{"formula": "Ca2BiTaO6", "sg": "P4/mmm", "xc": "LDA", "average volume per atom [Å^3/atom]": 14.4}
{"formula": "tetragonal SiS2", "sg": "I-42d", "case": "-0.75% biaxial strain in the (001) plane", "xc": "PET-OMat-S (machine-learned potential)", "average volume per atom [Å^3/atom]": 23.1, "observed": "unstrained SiS2 (I-42d): volume = 21.34 Å³/atom (diffraction)"}
{"formula": "Ta5CN4", "sg": "R-3m", "xc": "revPBE", "density of states within about 0.2 eV of the Fermi energy [states/eV per atom]": 0.373}
{"formula": "WZ indium phosphide", "xc": "GW (G0W0 from LDA)", "theoretical energy gap [eV]": 1.28, "observed": "InP (P63mc): band gap = 1.42 eV (nanostructure, 300 K, photoluminescence)"}
{"formula": "TlScF4", "sg": "P4/mmm", "case": "+3% [001] uniaxial strain", "xc": "GGA-PBEsol", "average volume per atom [Å^3/atom]": 18.1}
{"formula": "TiMoS4", "sg": "P-6m2", "case": "-0.75% [1-100] uniaxial strain", "xc": "GFN1-xTB (tight binding)", "remark": "doubtful: it relaxed to a cell whose proportions differ from the given one's by over 8%", "average volume per atom [Å^3/atom]": 17.5}
{"formula": "PbMgSeTe", "sg": "P3m1", "xc": "GGA-PBE", "density [g/cm³]": 4.837, "average nearest-neighbor distance ⟨dNN⟩ [Å]": 2.746, "a-axis lattice constant [Å]": 4.721, "average Mg-site bond length (4 nearest neighbors) [Å]": 2.790}
{"formula": "K2CdF2Br2", "sg": "P4/mmm", "xc": "LDA", "remark": "without LO-TO splitting", "ω_max(Γ) [cm-1]": 417}
{"formula": "hexagonal yttrium disilicide", "xc": "vdW-DF-cx", "average volume per atom [Å^3/atom]": 18.9, "observed": "volume = 17.53 Å³/atom (diffraction)"}
{"formula": "RuIr", "sg": "R-3m", "xc": "GGA-PBEsol", "density [g/cm³]": 17.77, "average nearest-neighbor distance ⟨dNN⟩ [Å]": 2.681, "a-axis lattice constant [Å]": 2.681, "c-axis lattice parameter [Å]": 13.21, "average Ir-site bond length (12 nearest neighbors) [Å]": 2.686}
{"formula": "PbZnTe2", "sg": "R-3m", "case": "at the lattice parameters of PbCdTe2", "xc": "GGA-PBEsol", "average nearest-neighbor distance ⟨dNN⟩ [Å]": 3.041, "average Zn-site bond length (6 nearest neighbors) [Å]": 2.964}
{"formula": "BaCo2Si2O8", "sg": "P1", "xc": "PBE+U", "highest spin magnetic moment among all atomic sites [μ_B]": 3.070}
{"formula": "Mn3SnC", "sg": "Pm-3m", "case": "-2% biaxial strain in the (001) plane", "xc": "LDA", "net magnetic moment μ [μB/atom]": 0.61, "observed": "unstrained Mn3SnC (cubic antiperovskite, Pm-3m): saturation moment per atom = 0.234 μB (powder, 5 K, SQUID magnetization)"}
{"formula": "CdZnTe2", "sg": "R3m", "xc": "PET-MAD-S 1.6 (machine-learned potential)", "remark": "without LO-TO splitting", "ω_max(Γ) [cm-1]": 175}
{"formula": "potassium hexabromoselenate (K2SeBr6)", "sg": "Fm-3m", "case": "+0.75% isotropic strain within the (001) plane", "xc": "GGA-PBEsol", "density [g/cm³]": 3.788, "average nearest-neighbor distance ⟨dNN⟩ [Å]": 2.809, "shortest bond length from K to its first coordination sphere [Å]": 3.659, "longest K bond length in the first coordination shell [Å]": 3.687, "perpendicular strain ε⊥ along the (001) normal [%]": -0.812}
{"formula": "Si3Ge3N8", "sg": "Pm", "case": "-2.25% biaxial strain in the (001) plane, other dimensions held", "xc": "PBE0@PBE", "theoretical energy gap [eV]": 6.03}
{"formula": "LiCa2In", "sg": "Fm-3m", "xc": "GGA-PBEsol", "bulk modulus B0 [GPa]": 30}
{"formula": "GaAlN2", "sg": "P3m1", "xc": "GGA-PBEsol", "heat of formation [eV per atom]": -1.02}
{"formula": "Lu2ScAlO6", "sg": "I4/m", "case": "at 4 GPa", "xc": "PET-OMAD-S (machine-learned potential)", "average volume per atom [Å^3/atom]": 10.8}
{"formula": "MgCd4Se2Te3", "sg": "I-4m2", "case": "+1.5% strain along [110], no Poisson relaxation", "xc": "GGA-PBEsol", "conduction-band effective mass [m0]": 0.07}
{"formula": "Ti3CrN4", "sg": "Pm-3m", "xc": "GGA-PBEsol", "a-axis lattice constant [Å]": 4.175, "density [g/cm³]": 5.740, "average nearest-neighbor distance ⟨dNN⟩ [Å]": 2.088}
{"formula": "Sr2NbTiO6", "sg": "P4/mmm", "case": "-0.5% biaxial strain in the (001) plane", "xc": "PW91", "density of states within about 0.2 eV of the Fermi energy [states/eV per atom]": 0.210}
{"formula": "Li2V4O11", "sg": "C2/m", "xc": "GGA-PBE", "average volume per atom [Å^3/atom]": 11.7}
{"formula": "In2Al2As3Bi", "sg": "Pm", "xc": "r²SCAN", "conduction-band effective mass [m0]": 0.04}
{"formula": "LuNiFeO4", "sg": "R3m", "xc": "GGA-PBE", "net magnetic moment μ [μB/atom]": 0.70}
{"formula": "phase III potassium nitrate", "case": "+1% [1-100] uniaxial strain", "xc": "LDA", "remark": "doubtful: it relaxed to a cell whose proportions differ from the given one's by over 8%", "ΔE vs. the undeformed cell [meV per atom]": 0.160, "stress along the uniaxial loading direction (positive for tension) [GPa]": 0.354}
{"formula": "Sc3In2N5", "sg": "Immm", "xc": "r²SCAN", "harmonic mean of the directional hole effective masses [m0]": 0.463}
{"formula": "W2MoO9", "sg": "P-3m1", "case": "+0.8% [0001] uniaxial strain", "xc": "GGA-PBEsol", "remark": "doubtful: the gap is so narrow that the bands may be inverted", "conduction-band effective mass [m0]": 0.22}
{"formula": "CuGaW2O8", "sg": "P2", "case": "-1.5% isotropic strain within the (100) plane", "xc": "GGA-PBEsol", "a-axis lattice constant [Å]": 4.674, "length of lattice vector b [Å]": 5.551, "c-axis lattice parameter [Å]": 4.864, "density [g/cm³]": 8.275, "average nearest-neighbor distance ⟨dNN⟩ [Å]": 1.885, "shortest bond length from Cu to its first coordination sphere [Å]": 2.025}
{"formula": "MgZnO2", "sg": "P3m1", "xc": "HSE06@PBE", "theoretical lowest direct band-gap energy E_dir [eV]": 3.224, "observed": "MgZnO2 (alloy, P63mc): band gap = 4.5 eV (film)"}
{"formula": "MoSeTe", "sg": "P-6m2", "xc": "PET-OMat-S+D3(BJ) (machine-learned potential)", "bulk modulus B0 [GPa]": 55}
{"formula": "TiSi2O6", "sg": "C222", "case": "P2 configuration, 67% heteroatomic pairs", "xc": "LDA", "density [g/cm³]": 2.390, "average nearest-neighbor distance ⟨dNN⟩ [Å]": 1.634, "a-axis lattice constant [Å]": 5.347, "length of lattice vector b [Å]": 8.928, "c-axis lattice parameter [Å]": 11.64}